Calculated properties

crystal; symmetry; case; method; remark; result; observed
In1 K1 S1 (001) surface; Cmcm, No. 63; 9.0 Å thick; DFT (LDA); -; valence band maximum below the vacuum level 4.03 eV; -
Al3 Ga3 In2 N8; Cm, No. 8; neutral N-site vacancy (V_N) (site 1 of 8), 32-atom cell, chemical potentials of the pure elements; r2SCAN+D4; -; formation energy 4.32 eV; -
K2LiNiF6; Fm-3m; Cs substituting for K, 1 in 6; DFT-PBEsol; -; maximum atom-resolved spin moment 0.887 μB; -
B1 Ta1; Cmcm, No. 63; -; DFT-PBEsol; -; D(E) averaged from about 0.2 eV below to about 0.2 eV above EF 0.219 states/eV per atom; -
Cd1 Hg2 Te4 Zn1; P-4m2, No. 115; neutral Cd-site vacancy (V_Cd), 32-atom supercell; hybrid DFT (HSE06); -; "calculated width of the largest electronic gap close to EF 0.840 eV; calculated energy separation between the highest filled and lowest empty states 0.000 eV"; -
Mo3 Nb2 W2 (001) surface; C2/m, No. 12; 7.0 Å thick; DFT (r2SCAN); -; surface energy γ 3.54 J/m²; -
MgTa2O6; C2/m; -; hybrid DFT (HSE06); -; calculated band gap 6.03 eV; MgTa2O6 (P42/mnm): band gap 4.28 eV (absorption edge in optical transmission)
Zr3Pt2NiGe3; Imm2; -; PBEsol+DMFT; -; "maximum long-time d-shell magnetic moment in the paramagnetic phase 0.011 μB; largest instantaneous d-shell moment m_inst 1.020 μB"; -
Bi1 F6 Tl1; R-3, No. 148; Sb substitutional on Bi (Sb_Bi), 1 of 4 replaced; PET-OMat-S+D3(BJ) (machine-learned potential); -; substitution energy 0.46 eV; -
Ti1 W3; Fm-3m, No. 225; -; DFT (r2SCAN); -; "a-axis lattice constant 6.320 Å; mass density 15.77 g/cm³; mean nearest-neighbour distance 2.737 Å; shortest interatomic distance d_min 2.737 Å"; -
Au1 Fe1 Pd2 (110) surface; P4/mmm, No. 123; 3.9 Å thick; hybrid DFT (HSE06); doubtful: the run may have ended in a false, metastable or unconverged electronic or spin state; maximum atom-resolved spin moment 3.501 μB; -
Pt2PdSi4; R-3m; -; DFT-PBEsol; without LO-TO splitting; ω_max(Γ) 357 1/cm; -